monoclinic ordered TiSe$_{1.5}$S$_{0.5}$ (Cm, No. 8) / PBE+D3(BJ) / average of the 6 shortest interatomic distances from the Ti site: 2.508 Å
rhombohedral FeNaO$_2$ (R-3m, No. 166), +1.6% uniaxial strain along [0001] / CHGNet 0.3.0 (machine-learned potential) / ΔE vs. the undeformed cell: 0.945 meV/atom / uniaxial stress (tension positive): 1.710 GPa
tetragonal rutile SnO$_2$ / SevenNet-0+D3(BJ) (machine-learned potential) / E$_{form}$: -1.80 eV per atom; vs experimental value: formation enthalpy = -577.63 kJ/mol (cassiterite, 298 K)
Sr2MgReS6 (Fm-3m), started as Fm-3m / DFT (PBEsol) / near-Fermi-level density of states (DOS, window half-width ≈ 0.2 eV): 0.646 states/eV per atom
cubic B$_4$Sb$_3$P (P-43m, No. 215) / DFT (PBE) / ρ: 5.523 g/cc / avg. NN distance r$_{NN}$: 2.123 Å / unit-cell parameter a: 5.094 Å / average of the 4 shortest interatomic distances from the B site: 2.210 Å
monoclinic Cr$_2$CuAgSe$_4$ (Cm, No. 8), +3% biaxial strain in the (001) plane / DFT-LDA / volume: 19.2 Å³/atom
PbGeAs$_2$, freestanding sheet, on the lattice of PbSiAs2 / DFT (PBEsol) / avg. NN distance r$_{NN}$: 2.509 Å / thickness t measured between outermost atomic centres: 5.034 Å / average of the 4 shortest interatomic distances from the Ge site: 2.476 Å
WO3 (Pm-3m), +1.5% biaxial strain in the (110) plane / r2SCAN meta-GGA / volume: 14.0 Å³/atom; vs experimental value: unstrained WO3 (P21/c): volume = 13.24 Å³/atom (diffraction)